Calculated properties

Nb4KO5F (space group P4/mmm, #123) by r2SCAN meta-GGA → V/N 13.2 Å3/atom [measured: volume 13.15 Å³/atom (diffraction)]
iridium(III) selenide (space group Pbcn, #60) by GGA-PBEsol (remark: doubtful: the gap is so narrow that the bands may be crossed or inverted) → calculated direct gap E_g,dir 0.053 eV
chalcopyrite CuGaSe2 (space group I-42d), +1.5% biaxial strain in the (001) plane by PET-OMAD-S+D3(BJ) (machine-learned potential) → V/N 21.0 Å3/atom [measured: unstrained CuGaSe2 (I-42d): volume 21.76 Å³/atom (293 K, diffraction)]
CePdSn (space group F-43m) by DFT-LDA → arithmetic mean of the Voigt and Reuss shear moduli 35.77 GPa, VRH Young's modulus 95.93 GPa, c11 167.8 GPa, c12 67.11 GPa, c44 28.38 GPa
1T-platinum ditelluride, under 1.5 GPa pressure by PBE+D3(BJ) (remark: doubtful) → mean carrier speed at the Fermi energy 5.980 10⁵ m/s, ρ × λ parallel to the c axis 17.51 10⁻¹⁶ Ω m²
hexagonal Gd2O3 (space group P-3m1) by LDA (VWN) → largest atomic spin magnetic moment 6.899 μ_B
Pb6SeTe5 (space group P-3m1), +1% uniaxial strain along [11-20] by SevenNet-l3i5 (machine-learned potential) → V/N 34.6 Å3/atom
CoNd2O4 (space group Fmmm, #69) by GGA-PBEsol (remark: not the ground state) → heat of formation -2.58 eV atom⁻¹
BiSbSTe2, sheet by revPBE → E_vac − E_CBM 4.32 eV
MnCoNa2O4 (space group P2/c, #13) by PBE+U → heat of formation -1.78 eV atom⁻¹
SnSSe (space group Cm, #8) by GGA-PBEsol → calculated VBM–CBM gap 0.38 eV [measured: SnSSe (alloy, P-3m1): band gap 1.59 eV (nanostructure, diffuse reflectance)]
CrAgF3 (space group I4/mcm, #140), FM state by GGA-PBEsol → net magnetization 0.75 μB per atom
AlGaPSb (space group P3m1, #156) by HSE06 hybrid DFT → calculated VBM–CBM gap 0.00 eV
B1 sodium hydride, (001) biaxial strain, ε = +1% by SevenNet-0 (machine-learned potential) → ΔE vs. the undeformed cell 0.337 meV/atom, half-trace of the in-plane stress tensor (compression negative) 0.379 GPa
InSc3N4 (space group Pm-3m, #221), keeping the Sc3TiN4 lattice by DFT-LDA → mean NN distance 2.181 Å, mean distance between the indium site and the 6 closest atoms 2.181 Å
Al4PAs3 (space group I-42m) by PET-OMat-S (machine-learned potential) (remark: without LO-TO splitting) → top zone-centre optical mode 395 cm-1
TiHfCaSrO6 (space group F-43m, #216) by r2SCAN meta-GGA → electron effective mass 0.66 m₀
Ba2InSbSe5 (space group Cmc21), -1.5% biaxial strain in the (001) plane by DFT-LDA → electron effective mass 0.19 m₀
Mg4SSeTe2 (space group P3m1, #156) by GGA-PBE → heat of formation -1.06 eV atom⁻¹
MoSeTe (space group P-6m2, #187), +1.5% uniaxial strain parallel to [1-100] by HSE06 hybrid DFT → calculated direct gap E_g,dir 0.988 eV
TiPbO2S (space group P4/mmm, #123), under 5 GPa pressure by PET-OMat-S (machine-learned potential) (remark: without LO-TO splitting) → top zone-centre optical mode 398 cm-1
potassium chromate (space group Cmcm, #63) by GGA-PBEsol → heat of formation -2.04 eV atom⁻¹ [measured: K2CrO4 (Pnma): formation enthalpy -1403.7 kJ/mol (298 K)]
TaVSe2S2, sheet by GGA-PBEsol → mean NN distance 2.417 Å, geometric thickness (center to center of the outermost atoms) 3.154 Å, unit cell dimension a 3.317 Å, unit-cell edge length b 5.746 Å, mean distance between the vanadium site and the 6 closest atoms 2.431 Å
MoNbTaP3 (space group Amm2, #38), -1% uniaxial strain parallel to [100] by PET-MAD-S 1.6 (machine-learned potential) → V/N 15.3 Å3/atom